Formula & Method & V/N [Å3/atom] & lab value \\
\hline
half-Heusler NiYSb & BEEF-vdW & 21.8 & volume 20.96 Å³/atom (diffraction) \\
perovskite GaNdO3 & MS2 & 11.5 & volume 11.44 Å³/atom (diffraction) \\